Calculated properties

tetragonal zinc tin selenide Zn2SnSe4 in I-42m was studied in DFT-r2SCAN, where its bulk modulus equals 37 GPa.
chalcopyrite CuBS2 was studied in GLLB-SC, where its computed excess of the least direct gap over the band gap in GLLB-SC equals 0.00 eV.
Within DFT-r2SCAN, rhombohedral dysprosium copper sulfide DyCu3S3 in R-3 is found to have a density of 6.13 g/cm³ and an energy above competing phases of -4 meV/atom. Measurements on DyCu3S3 (trigonal, P-3) find a density of 5.99 g/cm³ (X-ray).
Within a fit to the RPA's screening (on r2SCAN's bands), ZnCN2 in I-42d is found to have an inverse range of the screening of 1.34 Å⁻¹.
monoclinic CdAg2SiSe2S2 in Pc was studied in DFT-r2SCAN, where its net moment equals 0.00 μB/atom.
Within DFT-r2SCAN, trigonal gallium germanide Ga7Ge2 in P-31m is found to have an energy of formation of 0.24 eV/atom.
hexagonal sodium phosphide Na3P in P63/mmc was studied in HSE06+D3, where its computed least direct gap equals 1.41 eV, its density equals 1.96 g/cm³ and its energy above competing phases equals -194 meV/atom. Experiment gives it a density of 1.75 g/cm³ (X-ray density).
tetragonal intermetallic ZrHg in P4/mmm was studied in rev-vdW-DF2, where its volume equals 21.0 Å³/atom. As measured, it has a volume of 20.65 Å³/atom (diffraction).
a rhombohedral Sr6YGaB6O18(02-21) slab in R-3 was studied in DFT-r2SCAN, where its surface energy equals 1.00 J/m2.
monoclinic calcium titanium tungsten oxide Ca2TiWO6 in P21/c was studied in r2SCAN+U with independent particles and r2SCAN+U's gap, at long wavelengths, where its long-wave birefringence by independent particles equals 0.097 and its long-wave refractive index by independent particles equals 2.60.
monoclinic rubidium gadolinium molybdenum oxide Rb5GdMo4O16 in P2/m was studied in r2SCAN+U with the gap of HSE06, with independent particles, where its film's extinction coefficient k at 193 nm equals 1.11 and its film's refractive index n at 193 nm equals 2.41.
Within DFT-r2SCAN, rhombohedral PbGeO3 in R-3 is found to have a density of 6.76 g/cm³, an energy above competing phases of -19 meV/atom and a cohesive energy of 4.69 eV/atom. As measured, PbGeO3 (phase not stated) has a density of 6.54 g/cm³ (single crystal).
Within DFT-r2SCAN, a tetragonal zirconium nickel tin antimonide Zr10NiSnSb4(110) slab in I422 (ISPIN = 1) is found to have a surface energy of 1.43 J/m2.
Within r2SCAN+U, with independent particles, monoclinic copper magnesium iron oxide Cu3MgFe2O8 in C2/m is found to have a film's extinction coefficient k at 248 nm of 1.18 and a film's refractive index n at 248 nm of 1.67.
tetragonal intermetallic Sc2PdAl in P4/mmm was studied in DFT-r2SCAN, where its volume equals 18.6 Å³/atom.
Within DFT-PBEsol, tetragonal erbium cobalt carbide ErCoC in P42/mmc (wavelength: 633, thickness: 10) is found to have a mean absorption of a small sphere in water from 400 to 700 nm of 17.7 μm² per μm³, a mean absorption of a small sphere in water from 700 to 1350 nm of 6.9 μm² per μm³ and a mean ε2 of the transitions between bands from 800 to 2500 nm of 19.0.